Calculated properties

Crystal & Space group & Case & Functional & Result & lab value \\
\hline
rhombohedral AgBiSe$_{2}$ & R$\bar{3}$m & at 3 GPa & M11 & calculated band gap 4.79 eV & AgBiSe2 (P-3m1) at ambient pressure: band gap 0.6 eV (at an unstated temperature) \\
α-quartz GeO$_{2}$ & - & -3% axial strain in the [0001] direction & HSE06+BSE & binding energy of the lowest direct exciton 0.806 eV; refractive index at 589 nm with excitons 1.802 & unstrained GeO2 (quartz, P3121): refractive index 1.735 \\
FePt6Ni & P4/mmm & -1% biaxial strain in the (001) plane & EAM (force field) & volume 13.8 Å³ per atom & - \\
orthorhombic CrNi$_{2}$ & Pnma & - & TM & density of states within about 0.4 eV of the Fermi level 1.237 states/eV per atom & - \\